Task: estimate the GFN1-xTB (tight binding) result for B4P2AsSb in P-4m2.
Answer: wavenumber of the lowest-lying optical phonon at the Brillouin zone centre (negative if imaginary) 103.5 1/cm

Task: estimate the r2SCAN result for Si in #206 (-1% biaxial strain in the (001) plane) (remark: metallic, and in good metals electrons carry most of the heat; the lattice part leaves out scattering by electrons, so may be too high).
Answer: wavenumber of the lowest-lying optical phonon at the Brillouin zone centre (negative if imaginary) 173.4 1/cm, mean κ_lat (T = 300 K) 32.00 W/m·K and average lattice thermal conductivity of the isotopically pure crystal at 300 K 32.97 W/m·K
Measurements on unstrained Si (Ia-3) find a thermal conductivity of 20 W/(m K) (polycrystal, 300 K, measured total).

Q: What does r2SCAN give for the calcium nickel manganese germanide CaNiMnGe2 in #119?
A: The wavenumber of the lowest-lying optical phonon at the Brillouin zone centre (negative if imaginary) is 89.02 1/cm.

Q: What does PET-OMAD-S+D3(BJ) (machine-learned potential) give for CdI2-type SiS2 in P-3m1 (+2.25% uniaxial strain along [11-20])?
A: The wavenumber of the lowest-lying optical phonon at the Brillouin zone centre (negative if imaginary) is 251.4 1/cm.